Simulation summary

| Formula | Symmetry | System | Method | Remark | Atomic volume [Å3/atom] | measured |
|---|---|---|---|---|---|---|
| orpiment (arsenious sulfide) | P2_1/c | - | LDA | doubtful: it relaxed to a cell whose proportions differ from the given one's by over 8% | 21 | volume 23.14 Å³/atom (diffraction) |
| AuSr2As | Fm-3m | - | GGA-PBEsol | - | 27 | - |
| ZnCd3STe3 | R3m | +3% biaxial strain in the (11-20) plane | r²SCAN+D3(BJ) | - | 31 | - |
| AlWTi | I4mm | - | rev-vdW-DF2 | - | 16 | - |
| Sr2Ca2Bi2S | I4/mmm | -4.5% uniaxial strain along [001] | r²SCAN | - | 33 | - |
| Al10TiW | P312 | - | r²SCAN | - | 15 | - |
| ScBaSiF | P4/nmm | +1.5% biaxial strain in the (100) plane | HSE | - | 26 | - |
| MoPt | P4/mmm | - | HISS | - | 15 | - |
| Nb2AgLiO6 | R3 | - | r²SCAN | - | 12 | - |
| Pd9AlIn2 | Immm | - | r²SCAN | - | 16 | - |
| Hf2MoC3 | C2/m | - | GGA-PBEsol | - | 11 | - |
| Mg2Rh2P | P4/mbm | - | HSE | - | 16 | - |
| LaSrO4 | Cm | +2.25% biaxial strain in the (100) plane | PET-OMat-S (machine-learned potential) | - | 17 | - |
| Ag2Mg2RbKTe4 | C222 | - | HSE | - | 32 | - |
| PoTeSe4 | C2 | - | PET-MAD-S 1.6+D3(BJ) (machine-learned potential) | - | 29 | - |
| RbMg4As3 | P4/mmm | - | r²SCAN | - | 26 | - |
| Sr4CoCuAg2N2 | I4/mmm | - | SevenNet-l3i5 (machine-learned potential) | - | 23 | - |
| PbSrP | P4/nmm | at 4.5 GPa | r²SCAN+SOC | - | 28 | - |
| YAgS2 | P-3m1 | - | HSE | - | 22 | - |
| InAg5Sr | I-4m2 | - | GGA-PBEsol | - | 20 | - |
| InKO2 | R-3m | - | SCAN | - | 14 | - |
| MoW4Ta2 | R-3m | +1.6% uniaxial strain along [0001] | BEEF-vdW | - | 17 | - |
| Cu7Rh | P4/mmm | - | LDA | - | 11 | - |
| tetragonal barium lead oxide | - | +2% biaxial strain in the (100) plane | r²SCAN+rVV10 | - | 16 | unstrained BaPbO3 (C2/m): volume 15.47 Å³/atom (diffraction) |